brownmillerite-type In2Sr2O5, +1.6% strain applied along the [100] axis by SG4 → volume 15.6 Å³/atom [experimental value: unstrained In2Sr2O5 (Ima2): volume = 15.46 Å³/atom (diffraction)]